Computed values

crystal & space group & system & theory & remark & result & expt. \\
\hline
orthorhombic intermetallic LaRuRh & Imma, no. 74 & - & DFT-PBEsol & - & computed band gap 0.00 eV & - \\
CaRhPtO6 & P312 & - & r²SCAN+rVV10 & - & energy of formation -1.27 eV per atom & - \\
tetragonal potassium cadmium phosphide (KCdP) & P4/nmm, no. 129 & - & DFT-PBEsol & doubtful & static permittivity 17.3 & - \\
orthorhombic calcium rhodium cobalt boride (Ca2Rh3Co2B4) & Fmmm, no. 69 & - & rev-vdW-DF2 & - & computed band gap 0.00 eV & - \\
hexagonal intermetallic AuRh3 & P-6m2, no. 187 & - & RPA@r²SCAN & - & energy of formation 0.15 eV per atom & - \\
WGeSi & Fdd2 & - & vdW-DF-C09 & - & density of states within about 0.2 eV of the Fermi level 0.403 states/eV per atom & - \\
orthorhombic Cu2CdPbS2Se2 & Fmm2, no. 42 & - & DFT (LDA) & doubtful: it includes the strain energy of another functional's geometry & energy of formation -0.31 eV per atom & - \\
orthorhombic vanadium molybdenum oxide (V2MoO8) & Cmm2, no. 35 & - & DFT-r2SCAN & doubtful: two programs disagree under PBEsol & lattice constant c 4.145 Å & a = 3.62, b = 19.4, c = 4.13 Å (diffraction, on the paper's own axes) \\
InGa3Te2Se2 & R3m & +0.5% biaxial strain in the (0001) plane & r²SCAN+D4 & - & volume 28.9 Å³ per atom & - \\
cubic intermetallic TiMnRhSn & F-43m, no. 216 & - & DFT (LDA) & - & volume 14.1 Å³ per atom & - \\
orthorhombic intermetallic Mg2Ir3Zn3 & Amm2, no. 38 & - & DFT-PBEsol & - & resistivity at 300 K 20.4 μΩ cm & - \\
tetragonal cadmium tin selenide (CdSnSe2) & P4/mmm, no. 123 & - & DFT-PBEsol & doubtful & mean Fermi velocity 7.303 10⁵ m/s & - \\
Ti2WNi & P4/mmm & - & WC & - & density of states within about 0.2 eV of the Fermi level 0.928 states/eV per atom; mean Fermi velocity 3.274 10⁵ m/s & - \\
orthorhombic yttrium scandium gallium nitride (YSc2GaN4) & Cmmm, no. 65 & biaxial ε_∥ = -2.4%, (001) plane & PET-OMat-S (machine-learned potential) & - & lowest optical phonon at the zone centre (negative if imaginary) 99.89 cm⁻¹ & - \\
trigonal intermetallic MgLuPt2Al2 & P-3m1, no. 164 & - & DFT-HSE06 & doubtful: it includes the strain energy of another functional's geometry & energy of formation -1.08 eV per atom & - \\
tetragonal niobium palladium germanide (NbPdGe) & I4/mmm, no. 139 & - & DFT-PBEsol & - & lowest optical phonon at the zone centre (negative if imaginary) 93.86 cm⁻¹; resistivity from phonons at 300 K (in the basal plane) 53.55 μΩ cm; resistivity from phonons at 300 K (along c) 50.85 μΩ cm; electron-phonon coupling constant λ 0.310; electrons' mean free path at 300 K 4.775 nm & - \\